MnTiV4O12 (No. 5) by r²SCAN+U shifted to the HSE06 gap -> RI at 589 nm (32° from the c axis) 2.25, n (λ = 589 nm, E at 14° to a) 2.33, refractive index n along [010] at λ = 589 nm 2.34
NaAgAlF6 (No. 102) by r²SCAN shifted to the HSE06 gap -> refractive index for 589 nm light polarised normal to the c axis 1.66, real part of the refractive index for E ∥ c at 589 nm 1.54
BaGeSe2 (No. 15) by r²SCAN+rVV10 shifted to the HSE06 gap -> refractive index n along [010] at λ = 589 nm 2.87, n (λ = 589 nm, E at 15° to a) 2.95, RI at 589 nm (16° from the c axis) 3.23
YFeIrO6 (P-31c) by r²SCAN+U shifted to the HSE06 gap -> refractive index for 589 nm light polarised normal to the c axis 3.20, real part of the refractive index for E ∥ c at 589 nm 3.18
BiAlO3 (No. 99) by r²SCAN shifted to the HSE06 gap + spin-orbit coupling -> refractive index for 589 nm light polarised normal to the c axis 2.52, real part of the refractive index for E ∥ c at 589 nm 2.24
Fe2(NH3)10OCl4·8NH3 (No. 2) by r²SCAN+U+rVV10 shifted to the HSE06 gap -> n (λ = 589 nm, E at 48° to b) 1.57, RI at 589 nm (49° from the c axis) 1.57, n (λ = 589 nm, E at 45° to b) 1.65
LiCoP2O7 (P21) by r²SCAN+U shifted to the HSE06 gap -> RI at 589 nm (43° from the c axis) 1.78, refractive index n along [010] at λ = 589 nm 1.90, n (λ = 589 nm, E at 25° to a) 1.97
KTl2Cl3 (No. 71) by r²SCAN+rVV10 shifted to the HSE06 gap -> RI at 589 nm (along a) 1.96, refractive index n along [010] at λ = 589 nm 2.01, real part of the refractive index for E ∥ c at 589 nm 1.97
CuAm2(SO4)2(TeO3)2 (P-1) by r²SCAN shifted to the HSE06 gap -> n (λ = 589 nm, E at 33° to b) 1.79, RI at 589 nm (51° from the c axis) 1.88, n (λ = 589 nm, E at 26° to a) 1.90
Li7N2Cl (No. 166) by r²SCAN shifted to the HSE06 gap -> refractive index for 589 nm light polarised normal to the c axis 2.14, real part of the refractive index for E ∥ c at 589 nm 2.16
Ca2FeNbO6 (P21/c) by r²SCAN+U shifted to the HSE06 gap -> real part of the refractive index for E ∥ c at 589 nm 2.24, index of refraction for 589 nm light polarized perpendicular to the bc-plane 2.25, refractive index n along [010] at λ = 589 nm 2.25
K3ErSi3O8(OH)2 (Pnma) by r²SCAN shifted to the HSE06 gap -> RI at 589 nm (along a) 1.60, refractive index n along [010] at λ = 589 nm 1.58, real part of the refractive index for E ∥ c at 589 nm 1.59
RbNdSi(CN2)4 (No. 82) by r²SCAN shifted to the HSE06 gap -> refractive index for 589 nm light polarised normal to the c axis 1.90, real part of the refractive index for E ∥ c at 589 nm 1.64
Sr2CoO4 (No. 64) by r²SCAN+U shifted to the HSE06 gap -> RI at 589 nm (along a) 2.91, refractive index n along [010] at λ = 589 nm 4.83, real part of the refractive index for E ∥ c at 589 nm 4.45
AgAsBr4 (No. 15) by r²SCAN+rVV10 shifted to the HSE06 gap -> refractive index n along [010] at λ = 589 nm 2.42, RI at 589 nm (along a) 2.49, index of refraction at 589 nm for light polarized perpendicular to the ab-plane 3.18
RbTl2UBr8 (P2/m) by r²SCAN+rVV10 shifted to the HSE06 gap -> refractive index (589 nm, nearly ⊥ ab plane) 2.00, n (λ = 589 nm, E at 4° to a) 2.07, refractive index n along [010] at λ = 589 nm 2.18
CsRbCo2Cl8 (No. 2) by r²SCAN+U+rVV10 shifted to the HSE06 gap -> n (λ = 589 nm, E at 46° to b) 1.87, RI at 589 nm (36° from the c axis) 1.90, n (λ = 589 nm, E at 21° to a) 1.91
TlCuPdCl6 (No. 5) by r²SCAN+rVV10 shifted to the HSE06 gap -> n (λ = 589 nm, E at 43° to a) 2.56, refractive index n along [010] at λ = 589 nm 2.72, RI at 589 nm (39° from the c axis) 3.09
Sr2TcO3N (No. 63) by r²SCAN shifted to the HSE06 gap -> RI at 589 nm (along a) 2.24, refractive index n along [010] at λ = 589 nm 3.25, real part of the refractive index for E ∥ c at 589 nm 0.73
SrSnSe2 (No. 31) by r²SCAN+rVV10 shifted to the HSE06 gap -> RI at 589 nm (along a) 4.32, refractive index n along [010] at λ = 589 nm 3.34, real part of the refractive index for E ∥ c at 589 nm 4.29
Cs3Cd2SnF9 (No. 164) by r²SCAN shifted to the HSE06 gap -> refractive index for 589 nm light polarised normal to the c axis 1.69, real part of the refractive index for E ∥ c at 589 nm 1.70
Sc2S2BrCl (No. 25) by r²SCAN+rVV10 shifted to the HSE06 gap -> RI at 589 nm (along a) 2.41, refractive index n along [010] at λ = 589 nm 2.52, real part of the refractive index for E ∥ c at 589 nm 2.25
Ba2UPuS6 (P21/c) by r²SCAN+rVV10 shifted to the HSE06 gap -> refractive index nearly perpendicular to (100) at a wavelength of 589 nm 2.80, refractive index n along [010] at λ = 589 nm 2.86, RI at 589 nm (5° from the c axis) 3.08
Ac2NSBr (No. 12) by r²SCAN+rVV10 shifted to the HSE06 gap -> refractive index (589 nm, nearly ⊥ ab plane) 2.28, refractive index n along [010] at λ = 589 nm 2.39, n (λ = 589 nm, E at 9° to a) 2.42
K3ZrS3 (C2/m) by r²SCAN+rVV10 shifted to the HSE06 gap -> n (λ = 589 nm, E at 15° to a) 1.53, refractive index n along [010] at λ = 589 nm 2.06, RI at 589 nm (27° from the c axis) 2.37
AlN by r²SCAN shifted to the HSE06 gap -> refractive index for 589 nm light polarised normal to the c axis 2.01, real part of the refractive index for E ∥ c at 589 nm 2.05 [measured: refractive index 2.13 (at 589 nm, in the basal plane), refractive index 2.2 (at 589 nm, along c)]
Sr3PaV2O9 (No. 1) by r²SCAN+U shifted to the HSE06 gap -> n (λ = 589 nm, E at 31° to a) 1.94, RI at 589 nm (31° from the c axis) 2.09, refractive index at 589 nm nearly normal to the ac plane 2.61
MgScInS4 (No. 74) by r²SCAN shifted to the HSE06 gap -> RI at 589 nm (along a) 2.57, refractive index n along [010] at λ = 589 nm 2.61, real part of the refractive index for E ∥ c at 589 nm 2.59
CuNi2Br6 (No. 2) by r²SCAN+U+rVV10 shifted to the HSE06 gap -> n (λ = 589 nm, E at 39° to b) 2.23, RI at 589 nm (36° from the c axis) 2.47, n (λ = 589 nm, E at 47° to a) 2.59
ZrTiS4 (No. 10) by r²SCAN+rVV10 shifted to the HSE06 gap -> real part of the refractive index for E ∥ c at 589 nm 3.64, refractive index n along [010] at λ = 589 nm 4.26, RI at 589 nm (along a) 4.28
Nd3AgSiSe7 (No. 173) by r²SCAN+rVV10 shifted to the HSE06 gap -> refractive index for 589 nm light polarised normal to the c axis 3.06, real part of the refractive index for E ∥ c at 589 nm 2.96
CeAgP4O12 (No. 14) by r²SCAN+U shifted to the HSE06 gap -> refractive index n along [010] at λ = 589 nm 1.61, RI at 589 nm (along a) 1.62, index of refraction at 589 nm for light polarized perpendicular to the ab-plane 1.64